Computed values

## Ba paired with O in Ga$_{17}$In$_{19}$N$_{36}$ of 10 nm thickness
HSE06 configuration-coordinate curves results
barrier to electron capture: 0.0853 eV

## vanadium aluminum boride VAlB in Cmcm, compare: mixture
BEEF-vdW against the same mixture results
energy in BEEF-vdW above the mixture of its competing phases: 44 meV per atom

## intermetallic Ba$_{2}$PtAg in P2$_{1}$/m
r²SCAN results
formation energy: -0.6 eV per atom

## intermetallic Ta$_{5}$Ga$_{3}$ in P6$_{3}$/mcm, (10$\bar{1}$1)-oriented surface
r²SCAN results
surface energy: 2.3 J/m²

## sodium erbium selenide NaErSe$_{2}$ in R$\bar{3}$m
r²SCAN results
remark: 4f moments left out
net magnetic moment: 0.0 μB per atom

## Na2DyCl5 in P21/c
r²SCAN+rVV10 results
formation energy: -2.4 eV per atom

## ordered Ba$_{0.5}$Sr$_{0.5}$F$_{2}$ in P4/nmm
r²SCAN+rVV10 results
formation energy: -4.2 eV per atom

## Na3HoCl6 in P21/c, No. 14
r²SCAN+rVV10 results
volume: 24 Å³ per atom
measured: volume 25.39 Å³/atom (293 K, diffraction)

## silver zinc gallium selenide AgZn$_{2}$GaSe$_{4}$ in I$\bar{4}$2m
r²SCAN+rVV10 results
density: 5.53 g/cm³
energy above competing phases: 9 meV/atom
cohesive energy: 3.21 eV/atom

## UIn3 in Pm-3m
r²SCAN results
volume: 25 Å³ per atom
measured: volume 24.35 Å³/atom (diffraction)

## K3LuI6 in R-3
r²SCAN+rVV10 results
density: 3.88 g/cm³
energy above competing phases: 26 meV/atom
cohesive energy: 3.21 eV/atom

## strontium beryllium sulfide SrBe$_{2}$S$_{3}$ in Cmcm
r²SCAN+rVV10 results
calculated band gap: 3.1 eV